Calculated properties

Compound, Space group, Case, Method, B_0 [GPa], lab value
ordered Cd0.5Zn0.5Se, No. 156, -, DFT (PBE), 49, -
B2 AlRu, Pm-3m, -, optB88-vdW, 200, "bulk modulus = 208 GPa (polycrystal, experimental column of Table 8)"
Al8Co2MgCa, No. 65, -, PET-OMat-S (machine-learned potential), 65, -
WZ aluminum arsenide, -, -, PET-MAD-S 1.6 (machine-learned potential), 69, AlAs (F-43m): bulk modulus = 78.1 GPa
zinc blende tin carbide, -, -, DFT (PBEsol), 134, -
GaSb, P63mc, on the lattice of InSb, DFT (PBEsol), 17, "unstrained GaSb (F-43m): bulk modulus = 56.14 GPa (298 K, isothermal)"
HgCd2S2Se, Imm2, -, SevenNet-0+D3(BJ) (machine-learned potential), 54, -
SnWTe8, P422, -, PET-OMat-S (machine-learned potential), 17, -
Ti3Mo5, C2/m, -, PET-MAD-S 1.6 (machine-learned potential), 165, -
cubic perovskite PbMoO3, Pm-3m, -, DFT (PBE), 186, -
In4TeSeS2, No. 156, -, PET-OMAD-S+D3(BJ) (machine-learned potential), 35, -
CSi11, P3m1, -, DFT (PBEsol), 99, -
Ag5CuSn2, Pm, -, MACE-MPA-0 (machine-learned potential), 69, -
AgAlTe2, P3m1, -, SevenNet-0 (machine-learned potential), 39, -
GaBP2, No. 24, -, PET-OMat-S (machine-learned potential), 108, -
AlGaIn2As4, No. 115, -, PET-OMat-S+D3(BJ) (machine-learned potential), 62, -